Simulation summary

Experimentally, C14H6Mn2O6 (P-1) at ambient pressure has a volume of 12.14 Å³/atom (150 K, diffraction). r²SCAN+D3(BJ) gives C14H6Mn2O6 (P-1) (at 1.5 GPa) an atomic volume of 10.6 Å³ per atom.

rev-vdW-DF2 predicts that H₆SeSBr₂ (R3m) (under biaxial strain of -1% in the (0001) plane) (remark: doubtful: it relaxed to a cell whose proportions differ from the given one's by over 8%) has an atomic volume of 15.7 Å³ per atom.

optB86b-vdW predicts that Sr₄Se₃ (R-3m) (remark: doubtful: it includes the strain energy of another functional's geometry) has an enthalpy of formation of -1.79 eV/atom.

PET-MAD-S 1.6 (machine-learned potential) predicts that Na₂Te₅ (C2/m) has a min. optical phonon freq. at Γ (imag. as negative) of 14.42 cm-1.

PBEsol gives CsSbH (C2/m) a bulk modulus B0 of 10 GPa.

M06-HF predicts that MgHg2Be2Te5 (R3m) has a computed band gap of 6.29 eV.

When C10H6Se2 (P-1) is measured, the volume is 12.25 Å³/atom (298 K, diffraction). r²SCAN+D3(BJ)-ATM predicts that C10H6Se2 (P-1) has an atomic volume of 11.8 Å³ per atom.

PBEsol predicts that Pb₂SnTi₃O₉ (P4/mmm) has a hole effective mass mh* harmonically averaged over directions of 0.421 m₀.

r2SCAN predicts that AuCd₂InSe₄ (Cm) has an enthalpy of formation of -0.55 eV/atom.

rev-vdW-DF2 predicts that BiN₉ (R-3) has a conduction-band effective mass of 1.67 m₀.

optB86b-vdW predicts that Cr₂Fe₅Pd₃ (P2/m) (remark: doubtful) has an electronic density of states near the Fermi level (within about 0.2 eV) of 1.019 states/eV per atom, a spin polarisation near the Fermi level of -20.48 % and a largest on-site spin moment of 2.773 μB.

PBEsol gives ordered HfZr₀.₂₅Ti₀.₇₅O (Cm) an atomic volume of 14.0 Å³ per atom.

r²SCAN+D3(BJ) gives C2H5N3O3 (Cc) a computed band gap of 3.46 eV.

PBEsol+SOC gives AcFeO₆Br (P312) a computed band gap of 0.00 eV.

PBEsol0 gives Fe₃AlInSi₃ (P-1) (under biaxial strain of -2% in the (001) plane) (remark: doubtful) a computed band gap of 1.30 eV.

HSE06 predicts that Al7N2P3As2 (R3m) has a computed band gap of 0.33 eV.

HSE06 predicts that Si₃CSe₈ (C2) has an enthalpy of formation of -0.13 eV/atom.

PBEsol gives ScPd₂ (Fd-3m) a min. optical phonon freq. at Γ (imag. as negative) of -67.45 cm-1.

r2SCAN gives ordered BaZr₀.₇₅Ti₀.₂₅O₃ (P4/mmm) (8 GPa) (remark: doubtful) a hole effective mass mh* harmonically averaged over directions of 1.429 m₀.

PBEsol predicts that Hf₂MnRh (P4/mmm) has a C33 of 340.7 GPa, a C44 of 65.08 GPa, a VRH Poisson's ratio of 0.319, a polycrystalline longitudinal sound velocity of 4.712 km s⁻¹, a transverse acoustic velocity vT in polycrystalline form of 2.428 km s⁻¹ and a Debye temperature from elastic wave velocities of 322.3 K.

MACE-MPA-0+D3(BJ) (machine-learned potential) gives Ga₂Al₄P₃As₃ (Pm) a Hill shear modulus of 38.80 GPa, a Young's modulus E in the Hill approximation of 101.7 GPa, a VRH Poisson's ratio of 0.311, a Vickers hardness HV from an empirical formula of 5.859 GPa, a polycrystalline longitudinal sound velocity of 6.230 km s⁻¹ and a transverse acoustic velocity vT in polycrystalline form of 3.262 km s⁻¹.

EAM (force field) predicts that Co₄Pd₃Ni₃ (P3m1) has an atomic volume of 12.4 Å³ per atom.

PBEsol gives MoCr₄In (F-43m) (with the lattice vectors of MoCr₄Al) a bulk modulus B0 of 293 GPa.

LDA predicts that Ni₅Mn₃ (I4/mmm) has a net magnetization of 1.57 Bohr magnetons per atom.